Calculated properties

| crystal | symmetry | system | theory | average volume per atom [Å^3/atom] | expt. |
|---|---|---|---|---|---|
| In2AlP2As | #119 | -1.6% biaxial strain in the (001) plane | LDA | 23.8 | - |
| Pt5GaP | #123 | -3% uniaxial strain along [110] | PBEsol | 14.7 | - |
| K3BrCl2F6 | C2/m | - | PBEsol | 23.3 | - |
| AgBSe2 | #9 | - | PET-MAD-S 1.6 (machine-learned potential) | 23.5 | - |
| Mg2ZnO3 | Immm | +0.8% uniaxial strain along [001] | r2SCAN | 9.5 | - |
| Zn2GeO4 | #121 | - | AM05 | 13.0 | Zn2GeO4 (R-3): volume = 13.41 Å³/atom (diffraction) |
| Ag2GaBO4 | #82 | - | HISS | 11.1 | - |
| Ca2ZnO3 | #12 | - | BEEF-vdW | 13.0 | - |
| NiAs-type ScTe | - | -1.5% uniaxial strain along [11-20] | r2SCAN | 25.5 | - |
| Ca3PbF8 | #221 | +1.6% biaxial strain in the (001) plane | PET-OMAD-S (machine-learned potential) | 14.5 | - |
| ordered MgS0.5Te0.5 | #156 | - | CAM-B3LYP | 27.7 | - |
| L10 NiFe | P4/mmm | +1% biaxial strain in the (110) plane | PBEsol | 10.9 | unstrained NiFe (P4/mmm): volume = 11.49 Å³/atom (diffraction) |
| wurtzite CdSe | - | -1% biaxial strain in the (0001) plane | PBEsol | 27.7 | unstrained CdSe (P63mc): volume = 28.05 Å³/atom (diffraction) |
| ordered Nb0.75Ta0.25Mo | #123 | - | r2SCAN+SOC | 16.7 | - |
| omega-Ti | - | +2.4% uniaxial strain along [1-100] | HSE06 | 17.1 | unstrained Ti (P63/mmc): volume = 17.64 Å³/atom (diffraction) |
| TlInSeCl6 | I-4 | -0.8% uniaxial strain along [001] | r2SCAN | 27.0 | - |